First-principles data

## scheelite-type LuVO4 (space group #88)
r2SCAN results
atomic volume: 11 Å³ per atom
lab value: LuVO4 (I41/amd): volume = 12.80 Å³/atom (298 K, diffraction)

## YAg5 (space group F-43m), neutral Ag-on-Y antisite, 24-atom cell
MS1 results
D(E) averaged from about 0.4 eV below to about 0.4 eV above EF: 0.435 states/eV per atom

## Ba2ThS6 (space group #137)
PBEsol results
ΔEf: -1.7 eV per atom

## CrB-type MnB
r2SCAN results
length of lattice vector a: 2.972 Å
b-axis lattice constant: 7.624 Å
length of lattice vector c: 2.945 Å
lab value: a = 3.01, b = 7.639, c = 2.942 Å (single crystal, single-crystal X-ray diffraction, on the paper's own axes)

## Al6PAsSb4 (space group #1), substitutional boron impurity at the aluminum site (site 6 of 6), site fraction 1/24
r2SCAN results
calculated widest gap in the density of states around EF: 1.042 eV
calculated energy separation between the highest filled and lowest empty states: 1.042 eV

## LaZnAl (110) (space group #12), slab thickness = 7.9 Å
r²SCAN+SOC results
D(E) averaged from about 0.2 eV below to about 0.2 eV above EF: 0.745 states/eV per atom

## La2AuGe (space group P4/mmm)
PBEsol results
D(E) averaged from about 0.2 eV below to about 0.2 eV above EF: 0.752 states/eV per atom
average Fermi velocity: 3.723 10⁵ m/s

## ZrNbNO3 (space group #4)
LDA (VWN) results
calculated min. direct gap: 2.617 eV

## Ti6C5 (110) (space group #12), slab thickness = 8.7 Å
LDA results
D(E) averaged from about 0.2 eV below to about 0.2 eV above EF: 0.429 states/eV per atom

## Cd2Hg4Se3Te3 (space group #8)
LDA results
calculated energy separation between the highest filled and lowest empty states: 0.000 eV

## SmAu2Si2 (100) (space group #139), slab thickness = 4.3 Å
HSE06 results
E_vac − EF: 4.1 eV

## alpha-Ta2C
r2SCAN results
length of lattice vector a: 3.112 Å
length of lattice vector c: 4.941 Å
density: 14.99 g/cm3
average distance from each atom to its closest neighbor: 2.189 Å
average nearest-neighbor distance around Ta (CN = 3): 2.189 Å
lab value: a = 3.097, c = 4.94 Å, density = 15.1 g/cm³ (298 K)

## BaMg2As2O8 (space group #148), neutral xenon interstitial, relative to the pure elements, supercell of 52 atoms
r2SCAN results
E_form: 6.1 eV

## Ir4AlIn2Sn3 (space group #10)
PET-OMat-S (machine-learned potential) results
ΔEf: -0.3 eV per atom

## LaScGa2 (space group #123), substitutional lithium impurity at the gallium site, dopant: Li, 5%
HISS results
D(E) averaged from about 0.4 eV below to about 0.4 eV above EF: 0.446 states/eV per atom

## Sc5Si3 (101) (space group #140), slab thickness = 11.9 Å
r2SCAN results
E_vac − EF: 3.4 eV